Calculated properties

Formula	Symmetry	Case	Functional	Remark	Result	experimental value
CaLaCuSSe2	Cmcm	-	vdW-DF2	-	calculated widest gap near the Fermi level 1.303 eV; calculated gap between filled and empty levels 1.303 eV	-
Cs2ZnP2Se6	P-1	-	HSE06 hybrid DFT	-	calculated widest gap near the Fermi level 3.033 eV; calculated gap between filled and empty levels 3.033 eV	-
triclinic copper tungstate	-	Ag incorporated on the W sublattice, 1 in 4	HSE06 hybrid DFT	not the ground state	calculated widest gap near the Fermi level 1.519 eV; calculated gap between filled and empty levels 1.519 eV; net spin moment of the cell 3 μB; largest spin moment on one atom 0.799 μB	undoped CuWO4 (P-1): band gap = 2.3 eV
Y2ZnMnO6	C2/m	-	HISS	-	calculated widest gap near the Fermi level 3.955 eV; calculated gap between filled and empty levels 3.955 eV; largest spin moment on one atom 2.781 μB	-
lithium cuprate	C2/m	N incorporated on the O sublattice, 1 in 12	r2SCAN meta-GGA	-	calculated widest gap near the Fermi level 1.369 eV; calculated gap between filled and empty levels 0.000 eV	-
InGaAl2P4	R3m	neutral Al vacancy (site 2 of 2), 32-atom cell	r2SCAN meta-GGA	doubtful: the moment doesn't fit the electron count, so bands are partly filled on this k-mesh	calculated widest gap near the Fermi level 1.083 eV; calculated gap between filled and empty levels 0.000 eV	-
rhombohedral bismuth selenide	-	K incorporated on the Bi sublattice, 1 in 14	DD-r2SCANH	-	calculated widest gap near the Fermi level 0.931 eV	undoped Bi2Se3 (tetradymite, R-3m): band gap = 0.27 eV (298 K)
BN	P-6m2	-	DFT-LDA	-	calculated widest gap near the Fermi level 4.234 eV; calculated gap between filled and empty levels 4.234 eV	optical gap = 6.04 eV (deep-UV cryogenic micro-photoluminescence of the exciton)
paraelectric SbSI	Pnma	neutral I vacancy, 24-atom cell	DFT-LDA	-	calculated widest gap near the Fermi level 0.869 eV; calculated gap between filled and empty levels 0.000 eV	undoped SbSI (paraelectric, Pnma): optical gap = 1.95 eV (300 K, optical absorption edge)
Cd4OF6	P42/nmc	-	r2SCAN+D3(BJ)	-	calculated widest gap near the Fermi level 2.517 eV; calculated gap between filled and empty levels 2.517 eV	-
NaZnSO4F	C2/c	neutral O vacancy (site 2 of 2), 32-atom cell	DFT-LDA	-	calculated widest gap near the Fermi level 3.642 eV; calculated gap between filled and empty levels 3.642 eV	-
MgZnSiO4	Cm	-	r2SCANh	-	calculated widest gap near the Fermi level 3.929 eV; calculated gap between filled and empty levels 3.929 eV	-